Calculated properties

half-Heusler TiCoSb (space group F-43m)
functional: LDA+U+SOC
remark: without LO-TO splitting
top zone-centre optical mode: 266 1/cm
observed: highest zone-centre phonon = 264 cm⁻¹ (half-Heusler, 300 K, Raman spectroscopy)

Co6ZrVGe5 (space group #187)
functional: PET-OMat-S (machine-learned potential)
remark: without LO-TO splitting
top zone-centre optical mode: 355 1/cm

GaSe, two-dimensional structure
functional: DFT (PBEsol)
remark: without LO-TO splitting
top zone-centre optical mode: 306 1/cm

Ge2ZrTiO6 (space group #225)
functional: MACE-MPA-0 (machine-learned potential)
remark: without LO-TO splitting
top zone-centre optical mode: 837 1/cm

HfPdAl (space group #216)
functional: r2SCAN meta-GGA
remark: without LO-TO splitting
top zone-centre optical mode: 242 1/cm

Hg2ZnS2Se (space group Cm)
functional: Stillinger-Weber (force field)
remark: without LO-TO splitting
top zone-centre optical mode: 423 1/cm

Li3TaO4 (space group #31)
functional: DFT (PBEsol)
remark: without LO-TO splitting
top zone-centre optical mode: 834 1/cm

TaWN2 (space group #25)
functional: vdW-DF2
remark: without LO-TO splitting
top zone-centre optical mode: 558 1/cm

hexagonal close-packed Ir
functional: r2SCAN meta-GGA
remark: without LO-TO splitting
top zone-centre optical mode: 199 1/cm

TlSbI4 (space group Cmmm)
functional: revPBE+D3(BJ)
remark: without LO-TO splitting
top zone-centre optical mode: 149 1/cm

ordered Hg0.5Zn0.5Te (space group #156)
functional: DFT (PBEsol)
remark: without LO-TO splitting
top zone-centre optical mode: 172 1/cm

TiNbO4 (space group #109)
functional: PET-OMat-S (machine-learned potential)
remark: without LO-TO splitting
top zone-centre optical mode: 630 1/cm

ordered Cd0.75Zn0.25S (space group #215)
functional: Stillinger-Weber (force field)
remark: without LO-TO splitting
top zone-centre optical mode: 417 1/cm

TaMo (space group Cmmm)
functional: MACE-MPA-0 (machine-learned potential)
remark: without LO-TO splitting
top zone-centre optical mode: 208 1/cm

CdCl2 (space group #166), +0.75% biaxial strain in the (0001) plane
functional: rev-vdW-DF2
remark: without LO-TO splitting
top zone-centre optical mode: 222 1/cm

CsCl-type LiAg
functional: PBEsol+U
remark: without LO-TO splitting
top zone-centre optical mode: 344 1/cm